First-principles data

According to r2SCAN, NiAs-type chromium monotelluride in P63/mmc, no. 194 has a volume of 23.7 Å³/atom. In the lab, CrTe (P63/mmc) shows a volume of 21.31 Å³/atom (diffraction).

At the rSCAN level, Ga3Pt2 in P-3m1 shows a volume of 16.4 Å³/atom. In experiments on it, the volume is 15.95 Å³/atom (diffraction).

According to AM05, In2ZnLaAl in I4mm, no. 107 has a volume of 22.6 Å³/atom.

According to MACE-MPA-0 (machine-learned potential), NbRhGe in F-43m has a volume of 18.2 Å³/atom.

According to r2SCAN+SOC, ordered In1.5Al0.5Se3 in R3, no. 146 (-1.5% equibiaxial strain in (0001)) has a volume of 24.0 Å³/atom.

According to PET-OMat-S (machine-learned potential), Ga2AlPSb2 in P3m1 (+0.75% uniaxial strain along [1-100]) has a volume of 27.1 Å³/atom.

At the N12 level, PdTiGe in P-62m, no. 189 (uniaxial strain ∥ [11-20]: -0.5%) shows a volume of 15.1 Å³/atom. Experiment gives unstrained PdTiGe (P-62m) a volume of 15.52 Å³/atom (293 K, diffraction).

According to rVV10, Mo2WTaS8 in P3m1, no. 156 has a volume of 18.9 Å³/atom.

According to HSE06, Cs2H2FCl3 in Fmm2, no. 42 has a volume of 29.2 Å³/atom.

At the MACE-MPA-0 (machine-learned potential) level, Hf4W in I4/m shows a volume of 21.0 Å³/atom.

At the PBEsol level, InRh3CaGe in P-6m2, no. 187 shows a volume of 18.2 Å³/atom.

According to r2SCAN, In3ZnSbTe4 in P1, no. 1 has a volume of 34.8 Å³/atom.

At the PBEsol level, Pd2Au in I4/mmm, no. 139 shows a volume of 15.3 Å³/atom.

According to PET-MAD-S 1.6 (machine-learned potential), vacancy-ordered double perovskite rubidium hexachlorozirconate in Fm-3m, no. 225 has a volume of 29.7 Å³/atom. Experimentally, it has a volume of 29.29 Å³/atom (diffraction).

According to r2SCAN, AlTiHf2 in P4/mmm, no. 123 has a volume of 19.0 Å³/atom.

At the HSE06 level, MoW2GeC4 in P3m1, no. 156 (-0.5% equibiaxial strain in (11-20)) shows a volume of 12.4 Å³/atom.

According to SCAN, Sc2SbSe in P4/mmm, no. 123 has a volume of 22.8 Å³/atom.

According to MACE-MPA-0 (machine-learned potential), silver lanthanum molybdate in I-4, no. 82 (at 15 GPa) has a volume of 12.6 Å³/atom.

At the PET-OMat-S+D3(BJ) (machine-learned potential) level, ordered GaP0.4As0.6 in Imm2, no. 44 shows a volume of 21.8 Å³/atom.

According to PBEsol, Al9ScZr2 in P-3m1, no. 164 has a volume of 16.9 Å³/atom.

At the r2SCAN-L level, AlNbO4 in F-43m shows a volume of 23.6 Å³/atom.

At the r2SCAN level, ZrSiC2 in P63mc, no. 186 (-1.5% equibiaxial strain in (0001)) shows a volume of 13.0 Å³/atom.

At the r2SCAN level, WMoSc2Mg2O8 in C2/m, no. 12 (remark: not the ground state) shows a volume of 11.7 Å³/atom.

According to EAM (force field), Pd2W in Immm, no. 71 has a volume of 16.1 Å³/atom.

At the PET-OMat-S (machine-learned potential) level, AuPtCoMn in Pmmm, no. 47 (remark: not the ground state) shows a volume of 14.6 Å³/atom.

At the PET-MAD-S 1.6 (machine-learned potential) level, Zn2Cd2Mg2Te5Se in C2, no. 5 shows a volume of 31.1 Å³/atom.

At the PBEsol level, MgZnO2 in P4/mmm (-0.5% uniaxial strain along [110]) shows a volume of 9.5 Å³/atom.

According to PBEsol, Zr4Hf2B3C in C2, no. 5 has a volume of 16.1 Å³/atom.

At the vdW-DF-C09 level, CsAsS2 in R-3m shows a volume of 25.7 Å³/atom.

At the rev-vdW-DF2 level, palladium diselenide in Pbca, no. 61 (uniaxial strain ∥ [100]: +1%) shows a volume of 20.6 Å³/atom. Measurements on unstrained PdSe2 (Pbca) find a volume of 21.20 Å³/atom (diffraction).

At the HSE06 level, CaC2N2Se2 in C2/c, no. 15 (uniaxial strain ∥ [010]: +1.2%) shows a volume of 19.4 Å³/atom.

At the WC level, Si in Ia-3 (at 4 GPa) shows a volume of 17.6 Å³/atom. Measurements on Si (Ia-3) at ambient pressure find a volume of 18.26 Å³/atom (diffraction).